Formula	Symmetry	Case	Theory	Mean atomic volume [Å³/atom]	expt.
InGaAlAs₃	No. 8	-	GGA-PBEsol	24.5	-
MgZn2O3	P63mc	-	rSCAN	11.8	-
ordered Sn₀.₂₅Si₀.₇₅	No. 63	-	r2SCAN meta-GGA	23.4	-
ordered Cd₀.₂₅Mg₀.₅Zn₀.₂₅S₀.₇₅Se₀.₂₅	No. 8	+2.4% biaxial strain parallel to (001)	SevenNet-0+D3(BJ) (machine-learned potential)	23.4	-
BaAlSi	No. 187	-	GGA-PBEsol	26.9	-
AlBN₂	No. 38	at 4 GPa	rev-vdW-DF2	9.8	-
CdS	No. 187	-	DFT-LDA	19.6	CdS (F-43m): volume 24.81 Å³/atom (diffraction)
ZrCr₆Si₆	No. 191	-	GGA-PBE	13.1	-
vacancy-ordered double perovskite Cs₂TeCl₆	-	-	GGA-PBEsol	31.5	volume 31.69 Å³/atom (diffraction)
Cs₂GeI₆	No. 225	-	SevenNet-0 (machine-learned potential)	45.4	-
Y₂NbTe₂S	No. 164	-	r2SCAN meta-GGA	24.2	-
ordered Ba₀.₅Sr₀.₅ZrO₃	No. 225	-	MACE-MPA-0+D3(BJ) (machine-learned potential)	14.9	-
HfGeO4	P-4m2	-	SevenNet-0 (machine-learned potential)	10.9	HfGeO4 (I41/a): volume 10.34 Å³/atom (diffraction)
ordered Sc₀.₅Al₀.₅YN₂	No. 111	-	GGA-PBE	15.3	-
SrTiO3	P4mm	-	MACE-MPA-0 (machine-learned potential)	12.3	SrTiO3 (Pm-3m): volume 11.91 Å³/atom (diffraction)
ordered Si₀.₅Ge₀.₅	No. 8	-	GGA-PBEsol	21.5	-
YNbO₄	No. 13	-	PET-OMat-S+D3(BJ) (machine-learned potential)	12.4	YNbO4 (C2/c): volume 12.36 Å³/atom (diffraction)
AlGaN2	P3m1	-	PET-MAD-S 1.6 (machine-learned potential)	10.9	-
TiCoSi	No. 62	-	DFT-LDA	12.4	-
cubic BaZrO₃	No. 221	+1.5% biaxial strain parallel to (001)	GGA-PBE	15.5	unstrained BaZrO3 (Pm-3m): volume 14.73 Å³/atom (diffraction)
IrNiGeSi	No. 6	-	GGA-PBEsol	13.9	-
SiO₂	No. 141	-	BLYP+D4	8.6	SiO2 (P3221): volume 12.58 Å³/atom (298 K, diffraction)
Ge5Si3	P3m1	+1% biaxial strain in the (0001) plane	Tersoff (force field)	21.9	-
SrV₂GeO₆	No. 9	-	PBE+U	13.4	-
Hf₂Cd	No. 139	-	SevenNet-l3i5 (machine-learned potential)	21.9	-
cubic BaTiO₃	No. 221	at 2 GPa	PET-MAD-S 1.6 (machine-learned potential)	12.6	BaTiO3 (Pm-3m) at ambient pressure: volume 12.86 Å³/atom (diffraction)
GeSnO3	Amm2	at 2.5 GPa	AM05	13.5	-
Li₇TaO₆	No. 146	-	PET-OMAD-S (machine-learned potential)	9.2	-
TlAg₂PS₄	No. 121	-	GGA-PBEsol	21.8	-
wurtzite BeSe	No. 186	-	MACE-MPA-0 (machine-learned potential)	17.9	-
ordered AgCl₀.₅Br₀.₅	No. 156	-	vdW-DF-C09	27.9	-
Nb3TaO8	C222	-	WC	11.7	-